Computed values

[PBE0] ordered AlSb0.25As0.75 (P-43m, cubic), under biaxial strain of +2.25% in the (001) plane, other dimensions fixed: calculated direct band gap = 2.024 eV
[PET-OMat-S (machine-learned potential)] Mg3Cd4SeTe6 (Cm, monoclinic), -1% (001) biaxial strain: volume = 34.2 Å³ per atom
[PBE+U] Cs4MnNi3F12 (R-3m): calculated band gap on the k-point mesh, which may exceed the true gap (0 if below 0.1 eV) = 4.68 eV
[MACE-MPA-0 (machine-learned potential)] Mg3CuZn2O6 (Cm, monoclinic) (remark: without LO-TO splitting): highest Γ-point phonon frequency = 549 cm^-1
[PBEsol] cinnabar-type mercuric selenide: volume = 25.3 Å³ per atom [experiment: HgSe (F-43m): volume 28.15 Å³/atom (diffraction)]
[PBE+D3] cubic potassium antimonide (Fm-3m, cubic), at a pressure of 2 GPa: lowest zone-center optical phonon frequency (negative if imaginary) = 79.07 cm^-1
[PBE] CrZr2CN2 (P3m1, trigonal), at a pressure of 6 GPa: calculated band-gap energy = 0.00 eV
[r²SCAN] TiN (titanium mononitride), uniaxial strain ∥ [001]: +3%: density of states N(E) averaged over approximately E_F ± 0.2 eV = 0.422 states/eV per atom, Fermi-surface average of v_F = 7.060 10⁵ m/s, energy relative to the unstrained structure = 12.16 meV atom⁻¹, uniaxial tensile stress (negative in compression) = 14.03 GPa
[PBEsol] Li8VO6 (R-3, rhombohedral), +2.25% (0001) biaxial strain: net spin moment = 0.07 Bohr magnetons per atom
[SevenNet-l3i5 (machine-learned potential)] YSc3AlInP6 (Pmm2): volume = 19.5 Å³ per atom
[GFN1-xTB (tight binding)] B1 aluminium phosphide: compression modulus = 88 GPa [experiment: AlP (F-43m): bulk modulus 95 GPa]
[PET-MAD-S 1.6 (machine-learned potential)] ordered Ge0.25Si0.75 (R3m, rhombohedral), +1.5% (0001) biaxial strain: energy relative to the unstrained structure = 5.312 meV atom⁻¹, mean biaxial stress (tension positive) = 2.699 GPa